DFT results

crystal  symmetry  case  method  remark  result  lab value
GaBAs2  R3m  -0.5% biaxial strain in the (10-10) plane  HSE  -  calculated Eg 1.03 eV  -
orthorhombic WPt  Pmma, no. 51  -  HSE  doubtful: the average over energy may be far from the value at the Fermi level itself, and can even change the other way  DOS within ~0.2 eV of EF 0.387 states/eV per atom  -
orthorhombic SnGeSiN₄  Imma, no. 74  -  GGA-PBEsol  -  electron band mass 0.33 m0  -
monoclinic Li₂GaAlSe₂S₂  C2, no. 5  fixed Li₂InAlSe₂S₂ cell  GGA-PBEsol  without LO-TO splitting  ω_max(Γ) 406 cm^-1  -
Sr2Ta2O7  Cmcm  at 5 GPa  AM05  -  calculated Eg 2.92 eV  Sr2Ta2O7 (Cmcm) at ambient pressure: band gap = 4.6 eV
MnFeO3  R3  -  GGA-PBEsol  -  magnetic moment per atom 0.68 Bohr magnetons per atom  -
monoclinic Al₂Ga₂S₅Se  C2, no. 5  -  r²SCAN  -  atomic volume 18.3 A^3/atom  -
orthorhombic SrScAgSe₃  Cmcm, no. 63  -  r²SCAN  -  εs 27.2  -
trigonal RbCsPdC₂  P3m1, no. 156  -  HSE  -  calculated smallest direct gap 2.542 eV  -
trigonal Hf₂TiS₂Se₄  P3m1, no. 156  -3% (0001) biaxial strain  r²SCAN+D3(BJ)  -  out-of-plane strain normal to (0001) 1.341 %  -
tetragonal Al₄P₃As  P-4m2, no. 115  +1.6% uniaxial strain parallel to [100]  r²SCAN  without LO-TO splitting  ω_max(Γ) 463 cm^-1  -
hexagonal Sc₂O  P6₃mc, no. 186  fixed Sc₂N cell  GGA-PBEsol  -  phonon-limited in-plane resistivity ρab at 300 K 112.1 micro-ohm cm; c-axis electron-phonon resistivity at 300 K 121.1 micro-ohm cm; electron-phonon coupling strength λ 0.721; electron mean free path at 300 K 1.668 nm  -
L10 MnPd  P4/mmm  -  r²SCAN  -  atomic volume 15.0 A^3/atom  volume = 14.84 Å³/atom (diffraction)
tetragonal Pb₄MgS₃Se₂  I4mm, no. 107  -  HSE  -  formation energy -0.72 eV/atom  -
orthorhombic MgZr₃N  Pmmm, no. 47  -3.6% uniaxial deformation along [100], cell otherwise fixed  PET-OMAD-S (machine-learned potential)  without LO-TO splitting  ω_max(Γ) 607 cm^-1  -
hexagonal Mo₆As₅P  P-62m, no. 189  -  GGA-PBEsol  without LO-TO splitting  ω_max(Γ) 375 cm^-1  -
monoclinic Pb₂CdSe₂Te  Cm, no. 8  -  GGA-PBEsol  -  atomic volume 27.8 A^3/atom  -
tetragonal LaLuS₂  P4/mmm, no. 123  -  rev-vdW-DF2  -  calculated Eg 0.00 eV  -
hexagonal Ti₆PtTe₂  P-62m, no. 189  -  mBEEF  -  formation energy -0.66 eV/atom  -
cubic Sr₄O₃  P-43m, no. 215  -  B1WC  -  calculated Eg 1.02 eV  -
cubic NaAg₃ZrS₄  P-43m, no. 215  -  HSE  without LO-TO splitting  ω_max(Γ) 369 cm^-1  -
trigonal SnGePb₆  P3m1, no. 156  -  AM05  doubtful: it includes the strain energy of another functional's geometry  formation energy 0.31 eV/atom  -
Cd4Zn2Se2Te3S  P1  -  DFT-LDA  -  calculated Eg 0.46 eV  -
InAlO3  R32  -  DFT-LDA  doubtful  hole effective mass (harmonic mean over directions) 1.747 m0  -